Simulation summary

DFT (r2SCAN) run on wurtzite BeSe (P63mc) finished: computed band gap = 3.7 eV; vs measured: BeSe (F-43m): band gap 4.0 eV
hybrid DFT (HSE06) run on PdSe5 (#148) finished: net magnetization = 0.0 μB/atom
DFT (r2SCAN) run on chalcopyrite zinc germanium diarsenide (102) finished: γ_surf = 0.7 J/m^2
r2SCAN+rVV10 run on ZnCd2HgMg4Sb16 (#23) finished: net magnetization = 0.0 μB/atom
r2SCAN+rVV10 run on CdCaSiS4 (#40) (remark: without LO-TO splitting) finished: highest Γ-point phonon frequency = 546 1/cm
DFT (r2SCAN) run on K2MgSb (Cmcm) finished: B0 = 15 GPa
hybrid DFT (HSE06) run on TiPd2O6 (#136) finished: computed band gap = 1.6 eV
DFT (r2SCAN) run on t-zirconium(IV) oxide finished: mean atomic volume = 11 Å3/atom; vs measured: volume 11.16 Å³/atom (diffraction)
DFT (r2SCAN) run on Hg2ErLi (110) (#225) finished: vacuum work function = 3.6 eV
DD-r2SCANH with spin-orbit coupling run on Zn2Ge3O8 (P4332) finished: energy by which the lowest direct gap exceeds the band gap with the DD-r2SCANH functional = 0.06 eV
DFT-PBEsol run on Sr2LaO3 (I4/mmm), wavelength: 633, thickness: 10 finished: 633 nm reflectivity contrast between light polarizations = 20 points, spectrally averaged (400–700 nm) volume-normalised absorption of a small nanosphere in water = 11.2 μm² per μm³, spectrally averaged (700–1350 nm) volume-normalised absorption of a small nanosphere in water = 41.3 μm² per μm³, average interband ε2 from 800 to 2500 nm = 1.1
DFT (r2SCAN) run on WAl6Ba4O16 (211) (#119) finished: γ_surf = 1.1 J/m^2